Simulation summary

| compound | space group | case | measured | method | result |
|---|---|---|---|---|---|
| WOBr3 | P42/mnm | - | - | r²SCAN+U+rVV10 | volume per atom 25 Å³/atom |
| Cs2P3 | No. 69 | - | - | r²SCAN+rVV10 | theoretical minimum direct band gap 1.01 eV |
| CuAsSe | No. 36 | - | - | r²SCAN+rVV10 | net magnetization 0.0 μ_B/atom |
| CuCrZrSe4 | Cm | - | - | r²SCAN+rVV10 | volume per atom 20 Å³/atom |
| Al3Fe2Y3O12 garnet | - | compare: mixture | - | RPBE against the same mixture | RPBE energy relative to the mixture of competing phases 39 meV atom⁻¹ |
| Al2ThLa | No. 59 | - | - | r2SCAN | formation energy from the elements -0.4 eV/atom |
| TiZrBa2N4 | No. 129 | - | - | r2SCAN | net magnetization 0.0 μ_B/atom |
| Pt3Ge | No. 140 | - | - | r2SCAN | bulk modulus B 222 GPa |
| MnPdAl | P63/mmc | - | - | r2SCAN | theoretical bandgap 0.0 eV |
| VAgO3 | No. 43 | - | VAgO3 (C2/c): volume 14.08 Å³/atom (diffraction) | the learned potential PET-OMATPES, at its own relaxed structure and not DFT's | mean atomic volume of the MLFF-optimized structure 13.97 Å³/atom; MLIP formation energy (MLIP-relaxed structures) -1.728 eV/atom; ML-potential decomposition energy (negative if stable, all structures relaxed with the same potential) 72 meV atom⁻¹ |
| WUC2 | No. 62 | - | - | PBE | density ρ 14.72 g/cm3; energy relative to the most stable decomposition products -179 meV atom⁻¹; cohesive energy 7.92 eV/atom; Fermi-level density of states 0.64 per eV per atom |
| In2RbCl2F5 | No. 139 | - | - | r²SCAN+rVV10 | G 16 GPa; Young modulus 39 GPa |
| AlCs2F5 | No. 123 | - | AlCs2F5 (Pmn21): volume 19.29 Å³/atom (295 K, diffraction) | PBE0 | volume per atom 21 Å³/atom |
| MgO2 | No. 191 | - | MgO2 (Pa-3): density 3.3 g/cm³, cohesive energy 303.6 kcal/mol (single crystal, atomization enthalpy at 298.15 K) | PBE | density ρ 3.13 g/cm3; cohesive energy 3.15 eV/atom; Fermi-level density of states 0.46 per eV per atom |
| Al4Cs5F17 | No. 123 | - | - | r2SCAN | theoretical bandgap 6.9 eV |
| Cr2Al3LiO8 | No. 44 | - | - | r²SCAN+U | net magnetization 0.0 μ_B/atom |